HSE06@PBE run on GeN4Si2 (P2_1/m, No. 11) finished: calculated bandgap energy = 5.22 eV
DFT-PBE run on ZrNiAl (P-62m) finished: electronic density of states near the Fermi level (within about 0.4 eV) = 0.594 states/eV per atom
revPBE run on BeGeP4SnZn (I-4, No. 82), (100) face, 13.5 Å film finished: ionization potential = 4.75 eV
DFT-PBEsol run on O5Ta2 (Cmmm, No. 65), (010) face, 6.6 Å film finished: ionization potential = 5.68 eV
DFT-r2SCAN run on BiLi (P4/mmm, No. 123) finished: electronic density of states near the Fermi level (within about 0.2 eV) = 0.303 states/eV per atom, mean Fermi velocity ⟨vF⟩ = 14.35 10⁵ m/s
DFT-r2SCAN run on GeS3SeSn (P1, No. 1), Br_S (site 1 of 3), 1 in 18 finished: cell parameter a = 5.980 angstrom, b-axis length = 5.950 angstrom, c lattice constant = 6.295 angstrom, avg. dopant–NN distance (2 neighbors) = 2.732 angstrom, change in average atomic volume = 2.203 %
r2SCAN+D3(BJ) run on Ge3N8Si2Sn (Pm, No. 6) finished: cell volume per atom = 12.3 Å^3/atom
MACE-MPA-0 (machine-learned potential) run on Fe6PtNi (Fm-3m), Cu substituting for Ni, 1 in 4 finished: substitutional energy = 0.19 eV
DFT (LDA) run on AuLiSn2 (P-3m1, No. 164) finished: cell parameter a = 4.300 angstrom, c lattice constant = 5.265 angstrom, calculated density = 8.692 g/cm^3, average nearest-neighbor distance ⟨dNN⟩ = 2.697 angstrom, minimum distance between any two atoms = 2.632 angstrom
DFT-PBEsol run on Al6TaTi (Cmmm, No. 65), neutral V_Ta, 32-atom cell, from the pure elements finished: E_f = 2.19 eV
DFT-PBE run on Pd2AuSn2 (P3m1), In substituting for Sn (6-fold site), 1 in 12 (remark: doubtful) finished: electronic density of states near the Fermi level (within about 0.4 eV) = 0.326 states/eV per atom
DFT-PBEsol run on rock salt BaTe (Fm-3m, No. 225), (110) face, 12.3 Å film finished: electron affinity (EA) = 2.71 eV [experimental value: BaTe (cubic, Fm-3m): electron affinity 1.43 eV (298 K)]
DFT-PBE run on As2HfNi4, (001)-cut slab, about 8 Å thick (on the ordered crystal's own axes) finished: electronic density of states near the Fermi level (within about 0.2 eV) = 0.836 states/eV per atom
DFT-PBE run on alpha-W, (110) face, 13.4 Å film (remark: doubtful: it includes the strain energy of another functional's geometry) finished: surface energy σ = 3.22 J m-2 [experimental value: W (bcc, Im-3m): mean surface energy 2.8 J/m²]
DFT-PBE run on rutile MoO2 (P4_2/mnm, No. 136), neutral V_Mo, 24-atom cell (remark: doubtful) finished: electronic density of states near the Fermi level (within about 0.4 eV) = 0.491 states/eV per atom, spin polarisation in the vicinity of the Fermi level = 24.36 %, net μ_spin per cell = 7.731 μ_B, maximum local spin moment = 1.618 μ_B
DFT-HSE06 run on 2H-Se2W (P6_3/mmc, No. 194), neutral V_Se, 24-atom cell finished: calculated widest DOS gap near the Fermi level EF = 1.037 eV, calculated HOMO-LUMO gap = 1.037 eV [experimental value: undoped Se2W (2H, P63/mmc): band gap 1.2 eV]
DFT-PBEsol run on CGe2Si4Sn (Pm, No. 6) finished: cell volume per atom = 19.3 Å^3/atom
SCC-DFTB (tight binding) run on 3C-Ag, (111) face, 9.6 Å film finished: surface energy σ = 1.07 J m-2 [experimental value: Ag (Fm-3m): mean surface energy 1.14 J/m² (crystal-vapour)]
DFT-PBEsol run on GeHf2 (I4/mcm, No. 140), neutral V_Ge, 24-atom cell finished: electronic density of states near the Fermi level (within about 0.4 eV) = 0.570 states/eV per atom
DFT-r2SCAN run on HfO4V (P2_1/c, No. 14), (001) face, 10.2 Å film finished: total magnetic moment per atom = 0.17 Bohr magnetons per atom
PBE+D3(BJ) run on MoTe4W (Cm, No. 8) finished: cell volume per atom = 24.4 Å^3/atom
RPBE run on K3NaSe2 (P-4m2, No. 115) finished: calculated bandgap energy = 2.20 eV
PBE+D3(BJ) run on HfTe2 (P-3m1), sheet, 2 layers finished: electronic density of states near the Fermi level (within about 0.2 eV) = 0.280 states/eV per atom
AM05 run on MgSe2Zn (P6_3mc, No. 186) finished: electron effective mass = 0.13 m0